Computed values

Rb3K2CuAsP in R3m
functional: PET-MAD-S 1.6 (machine-learned potential)
volume: 31.6 Å³/atom

Hf3ZrFe4 in P4/mmm, +1.12% shear strain between [110] and [001]
functional: PBEsol
density of states within about 0.2 eV of the Fermi level: 0.461 states/eV per atom
energy relative to the unstrained cell: 0.353 meV/atom
shear stress: 0.681 GPa

CO2 in P4_2/mnm, at 1 GPa
functional: PBEsol+D3
remark: without LO-TO splitting
highest zone-center phonon frequency: 2337 cm-1
lab value: CO2 (alpha-CO2 (cubic), Pa-3): highest zone-centre phonon 2344 cm⁻¹ (film, 65 K, infrared transmission spectroscopy)

Bi2O2Se in I4/mmm
functional: LAK
volume: 19.7 Å³/atom
lab value: volume 18.49 Å³/atom (diffraction)

B4Al3NAs6 in R3m
functional: HSE06
computed band gap: 0.00 eV

YSc4GaN6 in P2/m, +1.5% uniaxial strain along [100]
functional: r2SCAN
volume: 11.8 Å³/atom

Pd2Ge in P4/nmm
functional: HSE06
density of states within about 0.2 eV of the Fermi level: 0.143 states/eV per atom

SmMn2Ga2 in I4/mmm
functional: r2SCAN
remark: not the ground state
computed band gap: 0.00 eV

BaSn5 in P6/mmm
functional: RPA@r2SCAN
formation energy: -0.31 eV/atom

K2TaBr6 in Fm-3m, -1.5% biaxial strain in the (001) plane
functional: PBEsol
computed band gap: 0.00 eV

CoPdAs in P4/nmm
functional: SCAN
density of states within about 0.2 eV of the Fermi level: 0.190 states/eV per atom

BaSbTe2F in P2_1/c
functional: SevenNet-l3i5+D3(BJ) (machine-learned potential)
lowest optical phonon at the zone centre (negative if imaginary): 17.35 cm⁻¹

SnPb4Se5 in R-3m, +2.4% uniaxial strain along [1-100], other dimensions held
functional: PBEsol
energy relative to the unstrained cell: 4.167 meV/atom
uniaxial stress, positive in tension: 2.012 GPa

CuGaTe2 in P-4m2
functional: B1WC
computed band gap: 0.75 eV
lab value: CuGaTe2 (phase not stated): band gap 1.23 eV (298 K, direct)

BaMgAl3 in I-4m2
functional: r2SCAN
remark: without LO-TO splitting
highest zone-center phonon frequency: 309 cm-1

TaW2C in Cmmm
functional: PET-OMat-S (machine-learned potential)
volume: 14.4 Å³/atom

TaSn2S6 in C2/m
functional: r2SCAN
remark: doubtful: it includes the strain energy of another functional's geometry
formation energy: -0.71 eV/atom

Fe4Ge in I4/m, spins parallel
functional: r2SCAN
density of states within about 0.4 eV of the Fermi level: 0.596 states/eV per atom
spin polarisation near the Fermi level: -37.57 %
largest spin moment on one atom: 2.705 μB

Rh3PtCu4 in P2/m, at 8 GPa
functional: PET-OMat-S (machine-learned potential)
volume: 12.8 Å³/atom

HgTe in P6_3/mmc, at 1 GPa
functional: HSE06
remark: doubtful: it relaxed to a cell whose proportions differ from the given one's by over 8%
volume: 34.8 Å³/atom
lab value: HgTe (F-43m) at ambient pressure: volume 33.50 Å³/atom (diffraction)

In3GaAs3P in P4/mmm, -2.4% biaxial strain in the (001) plane
functional: LDA
density of states within about 0.2 eV of the Fermi level: 0.532 states/eV per atom

Hf3TaCu4 in P4/mmm
functional: MACE-MPA-0 (machine-learned potential)
volume: 16.3 Å³/atom

SbTlF6 in R-3
functional: AM05
remark: without LO-TO splitting
highest zone-center phonon frequency: 581 cm-1

Ru3RhCo6 in P3m1, +1.5% uniaxial strain along [1-100]
functional: SevenNet-l3i5 (machine-learned potential)
volume: 12.5 Å³/atom